Computed values

cesium mercury thallium telluride CsHg₂TlTe₄ [No. 23] by DFT (r2SCAN) → lattice constant a 7.430 Å, lattice constant b 9.253 Å, lattice constant c 9.855 Å, density 6.122 g/cm³, mean distance to the nearest neighbour 2.852 Å, mean distance from Te to its 2 nearest neighbours 2.775 Å
Ti₃VCN₃ [No. 160], P at the N position (P_{N}) (site 2 of 3), 1 in every 12 substituted by DFT (r2SCAN) → lattice constant a 3.017 Å, lattice constant c 29.59 Å, mean distance from the doped site to its 6 nearest neighbours 2.314 Å, change in volume per atom 3.665 %
tantalum chromium carbide Ta₃CrC₄ [No. 123], Fe at the Cr position (Fe_{Cr}), 1 in every 4 substituted by DFT-PBEsol → lattice constant a 3.108 Å, lattice constant c 8.693 Å, mean distance from the doped site to its 6 nearest neighbours 2.174 Å, change in volume per atom -0.022 %
4Hb-TaS2 [P63/mmc], Ni substituting for Ta (site 1 of 2), 8.33% Ni by r²SCAN+rVV10 → lattice constant a 3.355 Å, lattice constant c 23.94 Å, mean distance from the doped site to its 6 nearest neighbours 2.410 Å, change in volume per atom 0.791 %
intermetallic CaMgCu [No. 129] by DFT (r2SCAN) → lattice constant a 4.269 Å, lattice constant c 7.593 Å
YSi2 [P6/mmm], Mg substituting for Si, 1 in 16 by DFT (r2SCAN) → lattice constant a 4.120 Å, lattice constant c 3.978 Å, mean distance from the doped site to its 3 nearest neighbours 2.474 Å, change in volume per atom 1.863 %
β-Li₃TaO₄ by DFT-PBEsol → lattice constant a 8.468 Å, lattice constant b 8.480 Å, lattice constant c 9.278 Å, β of the conventional cell 117.0 °; vs experiment: a = 8.508, b = 8.516, c = 9.338 Å (diffraction, on the paper's own axes)
Cs8In4SeCl19 [I4/mmm] by DFT (r2SCAN) → lattice constant a 10.60 Å, lattice constant c 20.89 Å
Hf2TiNi4Ge4 [Immm] by DFT (r2SCAN) → lattice constant a 3.878 Å, lattice constant b 6.413 Å, lattice constant c 12.74 Å
calcium ruthenium phosphide CaRu₂P₂ [No. 139] by DFT (r2SCAN) → lattice constant a 4.046 Å, lattice constant c 9.849 Å; vs experiment: a = 4.046, c = 9.771 Å (X-ray diffraction)
intermetallic Ru₃Pt [No. 194], Mn at the Ru position (Mn_{Ru}), dopant: Mn, 5.56% by DFT-PBEsol → lattice constant a 5.414 Å, lattice constant c 4.303 Å, mean distance from the doped site to its 12 nearest neighbours 2.672 Å, change in volume per atom -0.458 %
beta-MoSi2 [P6222], C substituting for Si, 1 in 18 by DFT (r2SCAN) → lattice constant a 4.572 Å, lattice constant c 6.514 Å, mean distance from the doped site to its 10 nearest neighbours 2.568 Å, change in volume per atom -1.515 %
Pu3Ga [Pm-3m] by DFT-PBEsol (remark: not the ground state) → lattice constant a 4.441 Å, density 15.20 g/cm³, mean distance to the nearest neighbour 3.140 Å, shortest distance between two atoms 3.140 Å; vs experiment: a = 4.507 Å, density 14.29 g/cm³ (β (high temperature), partially ordered AuCu3 type, X-ray)
scandium gallium nitride Sc₆Ga₂N [No. 225], Cd at the Ga position (Cd_{Ga}), 1 in every 8 substituted by DFT (r2SCAN) → lattice constant a 8.799 Å, mean distance from the doped site to its 12 nearest neighbours 3.145 Å, change in volume per atom 0.817 %
intermetallic HfBi₃ [No. 63] by DFT (r2SCAN) → lattice constant a 4.141 Å, lattice constant b 10.81 Å, lattice constant c 10.04 Å, density 11.91 g/cm³, mean distance to the nearest neighbour 3.076 Å, mean distance from Bi to its 3 nearest neighbours 3.123 Å
Ti3SnO8 [P2], S substituting for O (site 2 of 4), 1 in 16 by DFT (r2SCAN) → lattice constant a 4.701 Å, lattice constant b 5.658 Å, lattice constant c 5.036 Å, mean distance from the doped site to its 3 nearest neighbours 2.314 Å, change in volume per atom 4.671 %
BaCoP₂O₇ [No. 2], Sb at the P position (Sb_{P}) (site 2 of 2), 1 in every 8 substituted by hybrid DFT (HSE06) → lattice constant a 5.376 Å, lattice constant b 7.359 Å, lattice constant c 7.812 Å, mean distance from the doped site to its 4 nearest neighbours 1.870 Å, change in volume per atom 1.280 %
intermetallic Hf₂MoPt [No. 225], Zr at the Hf position (Zr_{Hf}), dopant: Zr, 6.25% by DFT (r2SCAN) → lattice constant a 6.573 Å, mean distance from the doped site to its 8 nearest neighbours 2.856 Å, change in volume per atom 0.203 %
In2AsSb [I-42d] by DFT (r2SCAN) → lattice constant a 6.348 Å, lattice constant c 12.60 Å
scandium tantalum nitride ScTaN₂ [No. 194] by DFT (r2SCAN) → lattice constant a 3.064 Å, lattice constant c 10.62 Å, density 9.769 g/cm³, mean distance to the nearest neighbour 2.209 Å, shortest distance between two atoms 2.207 Å; vs experiment: a = 3.053, c = 10.569 Å (ScMN2-type (inverse MAX phase), powder X-ray diffraction)
intermetallic MnFe₂Pt [No. 139] by DFT-PBEsol (remark: not the ground state) → lattice constant a 3.584 Å, lattice constant c 7.947 Å
intermetallic MnCuGa [No. 189], Al at the Ga position (Al_{Ga}), 1 in every 9 substituted by DFT-PBEsol → lattice constant a 6.978 Å, lattice constant c 2.714 Å, mean distance from the doped site to its 12 nearest neighbours 2.634 Å, change in volume per atom 0.010 %
intermetallic Li₅Tl₂ [No. 166], In at the Tl position (In_{Tl}), 1 in every 8 substituted by DFT (r2SCAN) → lattice constant a 4.679 Å, lattice constant c 20.25 Å, mean distance from the doped site to its 14 nearest neighbours 3.064 Å, change in volume per atom -0.153 %
La₄GeBiTe₂ [No. 10], Sr at the La position (Sr_{La}) (next to 1 Bi, 2 Ge and 3 Te), 1 in every 16 substituted by DFT-PBEsol → lattice constant a 7.838 Å, lattice constant b 4.521 Å, lattice constant c 7.874 Å, mean distance from the doped site to its 6 nearest neighbours 3.258 Å, change in volume per atom 0.605 %
β-ZnMoO₄, Se at the Mo position (Se_{Mo}), 1 in every 4 substituted by hybrid DFT (HSE06) → lattice constant a 4.672 Å, lattice constant b 5.699 Å, lattice constant c 4.832 Å, mean distance from the doped site to its 4 nearest neighbours 1.752 Å, change in volume per atom -2.501 %
Pb₄Sn₄SeTe₇ [No. 8] by DFT (r2SCAN) → lattice constant a 7.835 Å, lattice constant b 4.524 Å, lattice constant c 30.13 Å
HfSnSe₂Te₂ [No. 164] by r²SCAN+D3(BJ) → lattice constant a 3.892 Å, lattice constant c 12.97 Å
hafnium molybdenum germanide Hf₅Mo₅Ge₆ [No. 150] by DFT (r2SCAN) → lattice constant a 7.724 Å, lattice constant c 5.292 Å
Li₂TeF₆ [No. 149] by DFT-PBEsol → lattice constant a 5.256 Å, lattice constant c 4.538 Å, density 3.908 g/cm³, mean distance to the nearest neighbour 2.056 Å, mean distance from Li to its 6 nearest neighbours 2.080 Å
Ga3Al3As5Sb [Pm] by DFT (r2SCAN) → lattice constant a 7.047 Å, lattice constant b 4.072 Å, lattice constant c 9.961 Å
tantalum nitride Ta₃N₅ [No. 63], Zr at the Ta position (Zr_{Ta}) (site 2 of 2), 1 in every 18 substituted by DFT (r2SCAN) → lattice constant a 3.883 Å, lattice constant b 10.30 Å, lattice constant c 10.31 Å, mean distance from the doped site to its 6 nearest neighbours 2.172 Å, change in volume per atom 0.790 %
Ta8Ir8Al15Pb [I4mm] by DFT (r2SCAN) → lattice constant a 8.294 Å, lattice constant c 14.22 Å